Calculated properties

With r2SCAN+U+rVV10, we obtain for RbMnBr3 (No. 185) a log-log slope of magnetic moment versus volume of 0.06 and a bulk modulus (K) of 19.1 GPa. With r²SCAN, we obtain for CaAu8Al4 (I4/mmm) a first-neighbor distance r(Au–Al) of 2.68 Å and a first-neighbor distance r(Ca–Au) of 2.94 Å. With r²SCAN, we obtain for Zr2CoGa3 (P63/mmc) a net spin moment of 0.42 μ_B/atom. Calculations on Na2Ca4ZrNbSi4O17F (P21) with r²SCAN yield a cell volume per atom of 12.8 Å³/atom. Experiment gives it a volume of 12.74 Å³/atom (diffraction).